ZnPt [P213, No. 198] by DFT-PBEsol => density of states N(E) averaged over approximately EF ± 0.2 eV 0.403 states/eV per atom
Fe6CoPdNi2 [P4mm, No. 99] by DFT-PBEsol => density of states N(E) averaged over approximately EF ± 0.2 eV 0.932 states/eV per atom, spin polarization near the Fermi level -46.35 %, largest single-site spin moment (m_max) 2.760 Bohr magnetons
ordered Ge0.3Si0.7 [R3m, No. 160], at p = 6 GPa by MACE-MPA-0 (machine-learned potential) => average volume per atom 20.0 Å3/atom
WHfS3Se [P3m1, No. 156] by PBE+D3(BJ) => average volume per atom 19.8 Å3/atom
fluorite-type LaH2 [Fm-3m], +1.5% uniaxial strain along [001] by PBE+D3(BJ) => average volume per atom 14.7 Å3/atom [experiment: unstrained LaH2 (Fm-3m): volume = 15.17 Å³/atom (diffraction)]
ordered Hg0.5Cd0.5Te [R3m, No. 160], fixed HgZnTe2 cell by DFT (r2SCAN) => avg. NN distance rNN 2.745 angstrom, mean Cd-site bond distance (CN = 4) 2.742 angstrom
V2W2CN3 [Pmm2, No. 25], under biaxial strain of +2% in the (001) plane, other dimensions fixed by optB88-vdW => density of states N(E) averaged over approximately EF ± 0.2 eV 0.331 states/eV per atom, strain-induced change in total energy 20.14 meV atom⁻¹, mean in-plane normal stress in the tension-positive convention 16.09 GPa
ordered Ga0.5Al0.5P [Cm, No. 8], [010] axis strained uniaxially by +2.4% by SevenNet-l3i5 (machine-learned potential) => strain-induced change in total energy 4.022 meV atom⁻¹, uniaxial stress (tension positive) 2.571 GPa
CuWO4 [P-1, No. 2], (010) biaxial strain, ε = +1.5% by DFT-PBE => average volume per atom 12.1 Å3/atom [experiment: unstrained CuWO4 (P-1): volume = 11.10 Å³/atom (diffraction)]
Li3CuF6 [Pna21, No. 33] by hybrid DFT (HSE06) => magnetic moment 0.20 μ_B/atom
PbHgSe2, 2D slab, in-plane εxx = εyy = -0.75% by GLLB-SC => calculated Eg^dir 0.967 eV
Mg2HgS2Se [P3m1, No. 156] by MACE-MPA-0 (machine-learned potential) => average volume per atom 25.8 Å3/atom
CuAlO2 [I-42d, No. 122], under biaxial strain of +2.4% in the (001) plane, other dimensions fixed by SevenNet-0 (machine-learned potential) => strain-induced change in total energy 12.28 meV atom⁻¹, mean in-plane normal stress in the tension-positive convention 6.767 GPa
ordered WS1.5Te0.5 [P3m1, No. 156] by DFT (LDA) => heat of formation -0.73 eV atom⁻¹
tetragonal perovskite PbTiO3, (001) biaxial strain, ε = -3% by DFT-PBEsol => minimum optical phonon frequency ω_min at the Γ point (imaginary modes negative) 101.5 cm⁻¹, ε∞ (isotropic average) 6.586, n_avg (long-wavelength limit, mean over directions) 2.566, signed birefringence (nε − nω) -0.078 [experiment: unstrained PbTiO3 (P4mm): electronic permittivity = 6.25, refractive index = 2.668 (ceramic, at 633 nm)]
AgBiPCl, 2D slab, in-plane εxx = εyy = +2% by DFT (LDA) (remark: doubtful) => electron affinity χ 4.13 eV